DFT results

Formula & Symmetry & System & Functional & Remark & Result & measured \\
\hline
Sn$_{2}$GeSi & R3m & - & PET-OMAD-S (machine-learned potential) & without LO-TO splitting & highest zone-center phonon 358 cm-1 & - \\
SnRh$_{2}$Cr & I4/mmm & - & MS0 & - & magnetic moment 0.0 μB/atom & - \\
AlRhPdZn & F-43m & - & DFT-HSE06 & - & computed band gap 0.0 eV & - \\
PtPdTe$_{2}$O$_{6}$ & P-1 & - & DFT (LDA) & - & computed band gap 0.6 eV & - \\
LiRbBr$_{2}$ & Immm & - & DFT-r2SCAN & - & volume 32 Å³/atom & LiRbBr2 (Cmcm): volume = 31.56 Å³/atom (diffraction) \\
Al$_{3}$GaP$_{3}$Sb & Pmm2 & - & DFT-r2SCAN & doubtful & mean electronic relative permittivity 8.739; long-wavelength refractive index (mean over directions) 2.956 & - \\
Cu$_{5}$Cr & P4/mmm & on the lattice of CrNi5 & DFT-r2SCAN & - & mean distance to the nearest neighbour 2.452 Å; mean distance from the Cu site to its 12 nearest neighbours 2.463 Å & - \\
Pb$_{2}$ZnCdAs$_{4}$ & I-4 & on the lattice of CdZnPb2Sb4 & DFT-r2SCAN & without LO-TO splitting & highest zone-center phonon 149 cm-1 & - \\
HfAgCsF$_{6}$ & P312 & - & DFT (LDA) & - & computed band gap 3.0 eV & - \\
CdZnSr$_{4}$P$_{2}$As$_{2}$ & Pm & - & DFT-PBEsol & - & volume 28 Å³/atom & - \\
B5PAsSb3 & R3m & -0.75% biaxial strain in the (10-10) plane & CHGNet 0.3.0 (machine-learned potential) & without LO-TO splitting & highest zone-center phonon 774 cm-1 & - \\
K2BaSnI6 & R3 & +1.6% uniaxial strain along [11-20], other dimensions held & DFT-HSE06 & without LO-TO splitting & highest zone-center phonon 104 cm-1 & - \\
Y$_{4}$NO$_{3}$ & Pm-3m & - & OFR2 & - & volume 14 Å³/atom & - \\
CdI2-type hafnium(IV) sulfide & - & -0.75% biaxial strain in the (0001) plane & r2SCAN+rVV10 & - & volume 22 Å³/atom & - \\
Bi$_{2}$Sc$_{3}$ & R-3m & - & PET-OMat-S (machine-learned potential) & without LO-TO splitting & highest zone-center phonon 246 cm-1 & - \\
CuNi$_{2}$Ru & P-6m2 & - & DFT-r2SCAN & - & volume 12 Å³/atom & - \\
Cd3ZnSe3Te & Cm & - & Stillinger-Weber (force field) & - & volume 28 Å³/atom & - \\
AgCu$_2$AsTe$_4$ & Pmn2$_1$ & - & DFT-r2SCAN & - & elastic Debye temperature 194.8 K & - \\
Ga$_{2}$MgSiN$_{4}$ & I-42m & - & G0W0+BSE & - & refractive index at 589 nm with excitons 2.264 & - \\
Al$_{8}$NiTi$_{2}$ & P4/mmm & on the lattice of Zr2NiAl8 & DFT-r2SCAN & - & resistivity at 300 K 37 μΩ cm & - \\
Ti2Nb2Ru & R-3m & - & DFT-PBEsol & - & elastic Debye temperature 335.8 K & - \\
GaAlN2 & P3m1 & -1.2% biaxial strain in the (10-10) plane & LC-ωPBE & - & computed smallest direct gap 9.774 eV & - \\
AlZr2Ti & P4/mmm & on the lattice of MgZr2Ti & DFT-HSE06 & - & computed band gap 0.0 eV & - \\
Th$_{2}$HgMgN$_{4}$ & Pmm2 & - & MACE-MPA-0 (machine-learned potential) & without LO-TO splitting & highest zone-center phonon 512 cm-1 & - \\
GeSbSe$_{3}$ & R-3 & +0.5% uniaxial strain along [1-100] & DFT (LDA) & - & volume 25 Å³/atom & - \\
HgCdSeTe & Pm & +0.8% uniaxial strain along [001] & DFT-HSE06 & - & computed band gap 0.5 eV & - \\
TlWOBr$_{4}$ & C2/m & -0.8% biaxial strain in the (100) plane & r2SCAN+rVV10 & - & lattice constant a 13.04 Å; lattice constant b 3.752 Å; lattice constant c 7.713 Å; density 6.697 g/cm³; mean distance to the nearest neighbour 2.443 Å; shortest distance from Tl to its first shell of neighbours 3.282 Å & - \\
CdNa$_{2}$Cl$_{4}$ & Cmmm & on the lattice of Na2CdBr4 & r2SCAN+D4 & - & static dielectric constant 7 & - \\
NiCu$_{2}$Li & P4/mmm & - & DFT-PBEsol & - & volume 11 Å³/atom & - \\
Ba4Si2SeS7 & P1 & - & DFT-HSE06 & - & computed band gap 3.9 eV & - \\
delafossite CuInO2 & R-3m & +0.5% uniaxial strain along [0001] & DFT-HSE06 & - & computed band gap 1.6 eV & - \\
RhMo & P-6m2 & - & DFT-r2SCAN & - & density of states within about 0.2 eV of the Fermi level 0.908 states/eV per atom; mean Fermi velocity 5.002 10⁵ m/s; Drude plasma energy (mean over directions) 6.974 eV; Drude plasma energy (in the basal plane) 7.203 eV; Drude plasma energy (along c) 6.491 eV; resistivity times mean free path, ρλ (mean over directions) 6.040 10⁻¹⁶ Ω m² & - \\